formula  space group  system  experiment  theory  remark  minimum direct gap from r²SCAN-based G₀W₀ [eV]  energy difference between the lowest direct and fundamental quasiparticle gaps (G₀W₀, r²SCAN starting point) [eV]
K2PdAs2  Cmcm  start: r²SCAN  -  G₀W₀@r2SCAN  -  1.29  0.02
Sr2PH  R-3m  -  -  G₀W₀@r2SCAN  -  2.55  0.10
LiSrAs  P63/mmc  start: r²SCAN  -  G₀W₀@r2SCAN  -  2.34  0.01
spinel HgAl2S4  -  -  -  G₀W₀@r2SCAN  -  2.74  0.00
CaMg4CdN4  P-3m1  start: r²SCAN  -  G₀W₀@r2SCAN  -  2.66  0.05
ordered ZnTe0.75S0.25  P-43m  start: r²SCAN  -  G₀W₀@r2SCAN  -  2.35  0.00
Cs4Pb5  I4  start: r²SCAN  -  G₀W₀@r2SCAN  -  1.44  0.03
AuS2I  C2/m  start: r²SCAN  -  G₀W₀@r2SCAN  -  1.68  0.71
zircon erbium orthovanadate  -  -  -  G₀W₀@r2SCAN  4f levels left out  5.20  0.00
NaInS2  R-3m  -  -  G₀W₀@r2SCAN  -  3.54  0.24
cesium magnesium chloride  P63/mmc  -  band gap = 8.5 eV  G₀W₀@r2SCAN  -  8.58  0.00
tribarium silicate  I4/mcm  -  -  G₀W₀@r2SCAN  -  5.75  0.03
NaCaP  F-43m  start: r²SCAN  -  G₀W₀@r2SCAN  -  3.29  0.19
K2PdO2  Immm  start: r²SCAN  -  G₀W₀@r2SCAN  -  3.95  0.28
Ac2O2S  P-3m1  -  -  G₀W₀@r2SCAN  -  4.80  0.17
Li2SiO3  Cmc21  start: r²SCAN  -  G₀W₀@r2SCAN  -  9.35  0.36
InSCl  P21/m  -  -  G₀W₀@r2SCAN  -  3.58  0.07
Rb2HgO2  I4/mmm  start: r²SCAN  -  G₀W₀@r2SCAN  -  4.52  0.13
KCdP7  P321  start: r²SCAN  -  G₀W₀@r2SCAN  -  3.24  0.00
NaAs  P212121  start: r²SCAN  -  G₀W₀@r2SCAN  -  1.46  0.05
Sr2CaSnSe4  Cm  start: r²SCAN  -  G₀W₀@r2SCAN  -  1.51  0.00
ordered Rb0.5K1.5S  R3m  -  -  G₀W₀@r2SCAN  -  4.24  0.11
beta-magnesium orthosilicate  -  -  Mg2SiO4 (forsterite, Pnma): optical gap = 7.5 eV (single crystal, onset of absorption, possibly excitonic, band gap may be higher, optical transmission)  G₀W₀@r2SCAN  -  8.37  0.02
3C-silicon carbide  F-43m  start: r²SCAN  smallest direct gap = 6.0 eV (3C, 298 K)  G₀W₀@r2SCAN  -  6.01  3.44